First-principles data

Calculations on Sc₂NbC₂N [P3̄m1, trigonal] with DFT (r2SCAN) yield a volume of 12 Å3/atom.
With hybrid DFT (HSE06), we obtain for BeInAsTe [R3m, rhombohedral] a theoretical Eg^dir of 0.60 eV.
Calculations on strontium ferrate(VI) (SrFeO₄) [I4₁/a, tetragonal] with r2SCAN+U yield a modulus of elasticity in shear of 27 GPa and a Young modulus of 73 GPa.
Calculations on GaAlSi₆As₂ [R3m, rhombohedral] with HSE06 with spin-orbit coupling where it matters, at 300 K yield a conduction-band DOS effective mass from HSE06 of 1.74 m0.
Calculations on the (221) facet of Ti₄Nb₂GaAlH₂ [C2, monoclinic] with DFT (r2SCAN) yield a surface energy σ of 2.0 J m-2.
Calculations on HfSiTe₃ [R3̄, rhombohedral] with vdW-DF3-opt2 yield a ΔHf of -0.4 eV atom⁻¹.
Calculations on MgFeV₄O₁₂ [C2/c, monoclinic] (temperature: 300) with r2SCAN+U (remark: without scattering by spins) yield a lattice thermal conductivity along the most conductive direction at 300 K (BTE, r2SCAN+U) of 1.41 W m⁻¹ K⁻¹, a directionally averaged isotopically pure lattice thermal conductivity κ_lat at 300 K from the Boltzmann transport equation with r²SCAN+U of 1.32 W m⁻¹ K⁻¹, a κph,a (300 K, r2SCAN+U BTE) of 1.21 W m⁻¹ K⁻¹, a lattice contribution to the thermal conductivity along b at 300 K (Peierls–Boltzmann equation, r2SCAN with a Hubbard U correction) of 1.41 W m⁻¹ K⁻¹ and a phonon thermal conductivity in the c direction at 300 K from the BTE with r2SCAN+U force constants of 1.29 W m⁻¹ K⁻¹.
Calculations on Hg₂TeF₅ [Cm, monoclinic] (wavelength: 633, thickness: 10) with DFT (r2SCAN) yield a plasma energy (minimum over polarisation directions) of 0.00 eV, an Ep,mid/Ep,max of the three principal plasma energies of 0.02, a transparency bandwidth above the lowest plasmon energy of 3.10 eV, a reflectivity at 633 nm of 23 %, a quasi-static Q_LSPR (−ε1/ε2) at 633 nm of 0.06 and a color coordinate L* of 52.
Calculations on CrAlSi [I4mm] with DFT (r2SCAN) yield a mass per unit volume of 4.65 g/cc, a decomposition energy ΔEd (compound minus competing phases) of 93 meV per atom, a crystal binding energy relative to isolated atoms of 4.06 eV atom⁻¹ and a density of states at the Fermi level of 0.33 per eV per atom.
Calculations on the (210) facet of MnFeSi₂ [P2₁, monoclinic] with DFT (r2SCAN) yield a surface energy σ of 1.9 J m-2.
Calculations on Ag₂MgSnTe₄ [I4̄, tetragonal] (temperature: 300) with Boltzmann equation in r2SCAN yield an average lattice thermal conductivity at 300 K from the Boltzmann transport equation with r2SCAN of 1.29 W m⁻¹ K⁻¹, a lowest principal lattice thermal conductivity at 300 K from the phonon Boltzmann equation with r2SCAN force constants of 1.25 W m⁻¹ K⁻¹, a highest-to-lowest directional ratio of lattice thermal conductivity κl at 300 K obtained by solving the BTE with r2SCAN force constants of 1.10, an average phonon broadening relative to mode frequency at 300 K from the BTE with the r2SCAN functional of 4.26 % and an off-diagonal fraction κOD/κL at 300 K (BTE, r2SCAN) of 5.52 %.
With HSEsol, we obtain for zinc-blende gallium antimonide [F4̄3m, cubic] a theoretical band-gap energy of 0.9 eV. As measured, it has a band gap of 0.81 eV (zinc blende, 0 K, low-temperature photoluminescence).
With the Bethe-Salpeter equation (on r2SCAN's bands), we obtain for Na₃TlF₆ [P31c, trigonal] (gap: G0W0) an Eb^BSE (lowest singlet exciton) of 2.212 eV, an energy offset ΔE of the lowest optically bright exciton from the lowest singlet state of 285 meV, an energy spacing from the lowest singlet exciton (S1) to the first nondark one of 0.000 meV, a total oscillator strength of the lowest bright exciton of 0.15 per nm³, a first bright exciton's oscillator strength in its most strongly absorbed polarisation of 0.2 per nm³ and a ΔEST of 1023.7 meV.
Calculations on Sc₃HfN₄ [Cmmm, orthorhombic] (wavelength: 633, thickness: 10) with DFT (r2SCAN) yield a reflectivity difference ΔR between polarisations at λ = 633 nm of 0 points.
With r2SCAN+rVV10, we obtain for the (101̄7) facet of Bi₂Sb₂Te₃ [R3̄m, rhombohedral] a WF of 4.2 eV.
With PBEsol+U, we obtain for Mn7Ti2O18 [C2/m] a static relative permittivity of 25.
With DFT (r2SCAN), we obtain for ScPd₂Si [Cmcm, orthorhombic] a net magnetic moment μ of 0.0 μB/atom.
With r2SCAN+rVV10, from the optical spectrum, we obtain for Ta₂As [P4/nmm, tetragonal] a plasma frequency ωp of the free electrons of 4.55 eV.
Calculations on the (001) facet of BaGa₂Al₂ [I4/mmm, tetragonal] with DFT (r2SCAN) yield a WF of 2.0 eV.
Calculations on Ti3Tl [Pm-3n] with DFT (r2SCAN) yield a net magnetic moment μ of 0.0 μB/atom.
Calculations on cadmium peroxide (CdO₂) [Pnnm, orthorhombic] with DFT (r2SCAN) yield a volume of 13 Å3/atom.
Calculations on the (101̄2) facet of BaAg₂ [P6/mmm, hexagonal] with DFT (r2SCAN) yield a surface energy σ of 0.6 J m-2.
With derived from AMSET without the carriers' screening of phonons (r2SCAN's bands fitted to HSE06's, with spin-orbit coupling), and from the phonons' Boltzmann equation (r2SCAN), we obtain for LiTiIrSi [F-43m] (temperature: 300) a figure of merit zT at 900 K and optimal hole doping, with κl scaled from its 300 K value of 0.79.
Calculations on MnFe₂Co [F4̄3m, cubic] with DFT (r2SCAN) yield a maximum magnetic moment on an individual atom of 3.30 μB, a net magnetization of 2.55 T, an absolute spin polarisation at the Fermi level of 74 % and an E(lowest non-FM order) − E(FM) of 92 meV per magnetic atom.